Calculated properties

Calculations on a neutral Mg interstitial in CaMg2AsSb (P3m1) (45-atom cell, from the pure elements) with HSE (remark: doubtful: it includes the strain energy of another functional's geometry) yield an E_form of 2.07 eV.

With r²SCAN, we obtain for Nb3B2 (P4/mbm) a cell length a of 6.208 angstrom and a cell length c of 3.292 angstrom. Experimentally, Nb3B2 (P4/mbm) has a = 6.185, c = 3.28 Å (tetragonal).

With LDA, we obtain for MgZrN2 (Pnma) a theoretical Eg^dir of 1.457 eV.

Calculations on GaMnGe (P4/nmm, #129) with PBEsol+DMFT yield a largest persistent d-electron local moment in the paramagnet of 2.471 μ_B and a largest instantaneous d-shell moment m_inst of 2.943 μ_B.

Calculations on RaI3Br (P1, #1) with r²SCAN yield a direction-averaged hole mass mh (harmonic mean) of 2.071 mₑ.

Calculations on a (100)-oriented surface of NiCo3SiGe (Pmn2_1, #31) (7.4 Å thin film) with GGA-PBEsol yield an E_vac − EF of 4.95 eV.

With PBEsol+SOC, we obtain for Ni3Co (P4/mmm, #123) a magnetic moment per atom of 0.88 Bohr magnetons per atom. Measurements on Ni3Co (alloy, Fm-3m) find a saturation moment per atom of 0.9625 μB (magnetic induction).

Calculations on a neutral missing O atom (2-fold site) in zinc metatitanate (ZnTiO3) (P-1, #2) (pure-element reservoirs, 30-atom supercell) with GGA-PBEsol (remark: doubtful: a label or description may not fit the structure that was computed) yield an E_form of 4.48 eV.

With HSE, we obtain for HPbOI (C2/m) a theoretical Eg^dir of 3.140 eV.

With GGA-PBEsol, we obtain for rock-salt titanium nitride (Fm-3m, #225) an average DOS within approximately ±0.4 eV of the Fermi level of 0.395 states/eV per atom.

Calculations on BaAlAs2O8 (P-3m1) with HISS+SOC yield an average DOS within approximately ±0.4 eV of the Fermi level of 0.477 states/eV per atom.

With r2SCAN+rVV10, we obtain for Sc substituting for Bi (site 2 of 2) in GeBi4Te7 (P-3m1, #164) (1 in every 12 substituted) a theoretical largest eigenvalue gap in the neighborhood of the Fermi level of 0.954 eV and a theoretical ε(lowest unoccupied) − ε(highest occupied) of 0.954 eV. When undoped GeBi4Te7 (P-3m1) is measured, the band gap is 0.21 eV (powder, temperature dependence of resistivity in the intrinsic region).

Calculations on S substituting for P in Y2PTe (R3m) (25% S) with MS-PBEl yield an average DOS within approximately ±0.4 eV of the Fermi level of 0.407 states/eV per atom.

With HSE06+SOC, we obtain for a neutral Sc vacancy in Na2YScSe4 (P2/m) (32-atom cell) (remark: doubtful: a hybrid seldom loses a moment, so this one has probably kept a false state from its start) a theoretical largest eigenvalue gap in the neighborhood of the Fermi level of 2.188 eV, a theoretical ε(lowest unoccupied) − ε(highest occupied) of 0.000 eV, a M_tot per cell of 0.000 μ_B and a largest single-site spin moment (m_max) of 0.000 μ_B.

Calculations on a (100) film of IrNi4 (about 8 Å thick ({310} on the underlying cubic axes), with Pt for the outermost Ni) with BEEF-vdW yield an average DOS within approximately ±0.2 eV of the Fermi level of 1.513 states/eV per atom, a spin polarization near EF of -24.10 % and a largest single-site spin moment (m_max) of 0.706 μ_B.

Calculations on a (010)-oriented surface of Pd2WNbSi2 (P2_1/m, #11) (3.7 Å thin film) with r²SCAN yield an E_surf of 2.10 J/m2.

Calculations on a (11-20)-oriented surface of Cu2LaP2 (P-3m1, #164) (7.9 Å thin film) with LDA yield an E_vac − EF of 4.16 eV.

With GGA-PBEsol, we obtain for a neutral native As interstitial in Zr7As4 (P-1, #2) (in the zirconium-rich limit, using a cell of 44 atoms) an E_form of 3.85 eV.

With HSE03, we obtain for a (11-20)-oriented surface of Au3BaSi (R3m, #160) (13.5 Å thin film) (remark: doubtful: it includes the strain energy of another functional's geometry) an E_surf of 0.70 J/m2.

Calculations on the (100) surface of AgIn4 (I4/m) (10.3 Å film) with LDA (remark: doubtful) yield an average DOS within approximately ±0.2 eV of the Fermi level of 0.376 states/eV per atom.

Calculations on a neutral missing Rh atom in Al3Co2Rh (P4/mmm, #123) (pure-element reservoirs, 24-atom supercell) with HSE (remark: doubtful: it includes the strain energy of another functional's geometry) yield an E_form of 2.82 eV.

Calculations on Sb substituting for Se (3-fold site) in Cd2BaCs2Se4 (C2/m, #12) (1 in every 12 substituted) with HSE yield a substitution energy E_sub of 2.44 eV.

Calculations on a neutral missing P atom (site 3 of 4) in ordered Ta0.75Nb0.25P (Pmm2, #25) (32 atoms per supercell) with HSE12s yield an average DOS within approximately ±0.4 eV of the Fermi level of 0.226 states/eV per atom.

Calculations on a neutral missing Mo atom (site 4 of 5) in Mo14WNb (P4/mmm, #123) (32 atoms per supercell) with GGA-PBEsol yield an average DOS within approximately ±0.4 eV of the Fermi level of 0.618 states/eV per atom.

Calculations on Cu6Ba3SiGe2 (C2/m, #12) with HSE yield a formation enthalpy of -0.29 eV/atom.

Calculations on Ba substituting for Rb in BiK2Rb (Fm-3m, #225) (1 in every 8 substituted) with HSEsol (remark: doubtful) yield a M_tot per cell of 1 μ_B.

Calculations on Pd3S4 (Fd-3m) with r²SCAN yield an average DOS within approximately ±0.4 eV of the Fermi level of 0.417 states/eV per atom.

With mBEEF, we obtain for Cl substituting for Se in ordered HgSe0.25Te0.75 (Pmn2_1, #31) (1 in every 4 substituted) (remark: doubtful: it includes the strain energy of another functional's geometry) a substitution energy E_sub of -0.44 eV.

Calculations on SnTiGe2O8 (Immm, #71) with HSE yield a mass density of 5.946 g/cc, an average distance from each atom to its closest neighbor of 1.913 angstrom, a cell length a of 5.930 angstrom, a b-axis lattice constant of 6.402 angstrom, a cell length c of 6.471 angstrom and a mean bond length at the Sn site for 6-fold coordination of 2.034 angstrom.

With HSE03, we obtain for a (0001) film of MnIr2Al4 (about 13 Å thick (on the ordered crystal's own axes), with Sn for the outermost Al) a magnetic moment per atom of 0.52 Bohr magnetons per atom.

With rVV10, we obtain for Ga substituting for B (site 1 of 2) in boron disulfide (BS2) (P2_1/c, #14) (1 in every 16 substituted) (remark: doubtful: the cell isn't fully relaxed) a theoretical largest eigenvalue gap in the neighborhood of the Fermi level of 2.156 eV and a theoretical ε(lowest unoccupied) − ε(highest occupied) of 2.156 eV.

With r²SCAN, we obtain for a (101)-oriented surface of Zn5AgPt4 (P4/mmm, #123) (8.4 Å thin film) an E_surf of 1.65 J/m2.